Simulation summary

Crystal & Symmetry & System & observed & Theory & Result \\
\hline
Cs$_4$PtCrSe$_4$ & Pmmn, orthorhombic & - & - & DFT (PBE) & volume 33.9 Å³ per atom \\
CrO2 & C2/m & - & CrO2 (P42/mnm): saturation moment per atom 0.677 μB & r2SCAN+U & magnetic moment 0.67 μB per atom \\
Cu$_3$FeS$_4$ & I-42m, tetragonal & - & - & r2SCAN meta-GGA & formation energy -0.41 eV per atom \\
AuCu3-type YPt$_3$ & - & compare: elements & volume 16.93 Å³/atom (diffraction), formation enthalpy -347.6 kJ/mol (direct synthesis calorimetry) & RPBE & volume in RPBE 17.90 Å³ per atom; formation energy in RPBE -0.973 eV per atom \\
NaScSi$_2$O$_6$ pyroxene & - & - & - & r2SCAN meta-GGA & magnetic moment 0.00 μB per atom \\
KCu$_4$Te$_3$Se & R-3m, rhombohedral & - & - & r2SCAN meta-GGA & formation energy -0.33 eV per atom \\
Ag$_2$Sn$_2$Te$_3$ & P-3m1, trigonal & - & - & HSE06 hybrid DFT & calculated band gap 0.72 eV \\
LaNiSb & P6$_3$/mmc, hexagonal & - & - & DFT (PBE) & density 7.37 g/cm³; energy above competing phases -25 meV/atom; cohesive energy 4.77 eV/atom; states at Fermi level 0.38 per eV per atom \\
La2ZrO5 & C2/m & - & - & DFT (PBE) & formation energy -3.45 eV per atom \\
MgMnAlH6 & F-43m & - & - & r2SCAN meta-GGA & magnetic moment 0.00 μB per atom \\
KSrNb$_2$O$_6$ & P4/mmm, tetragonal & - & - & r2SCAN meta-GGA & volume 12.9 Å³ per atom \\
Cr$_3$O$_2$(BO$_3$)$_2$ & P-1, triclinic & - & - & DFT (PBE) & volume 9.1 Å³ per atom \\